Simulation summary

Crystal	Symmetry	Case	lab value	Functional	Remark	Calculated VBM–CBM gap [eV]
Zn₃AgCu₂Sr₃	P-62c	-	-	HSE06	-	0.00
RhYGe(110) slab	Pnma	thickness t = 7.2 Å	-	r²SCAN+SOC	-	0.00
Ti₂Zr₃N₅	I4/mmm	-	-	HSE06	-	0.00
IrFeRuSi(110) slab	F-43m	thickness t = 6.2 Å	-	HSE06	-	0.00
Sc2Sb	P4/nmm	(101) surface, 11.0 Å film	-	HSE06	-	0.00
L21 Ni₂MgSb(110) slab	-	thickness t = 10.8 Å	-	HSE06	-	0.00
PbCs₂SbH(010) slab	P2₁/m	thickness t = 11.6 Å	-	HISS	doubtful: the gap is so narrow that the bands may be crossed or inverted	0.08
CuSrSeF	P4/nmm	-	CuSrSeF (P4/nmm): band gap 2.8 eV (film, UV-vis-NIR optical transmission)	LDA	-	1.03
La2ZnPtO6	P21/c	(010) surface, 5.7 Å film	-	HISS	-	1.45
PtNbGe	P-6m2	-	PtNbGe (Pnma): band gap 0 eV (metallic, no gap)	LDA	-	0.00
SrPtAl2	R-3m	(11-20) surface, 8.6 Å film	-	HSE06	-	0.00
SrGeF	-	(11-20)-cut slab, roughly 8 angstroms thick, using the ordered phase's crystallographic axes	-	HSEsol	-	0.70
In5P4Sb	Imm2	(100) surface, 8.5 Å film	-	HSE06	-	1.82
ramsdellite TiO2	Pnma	-	TiO2 (anatase, I41/amd): band gap 3.2 eV	HSE06	-	4.12
WBi₂O₆	C2/m	-	-	TASK	-	2.64
OsCs₂Cl₅Br(100) slab	I4mm	thickness t = 3.6 Å	-	r2SCAN	-	0.53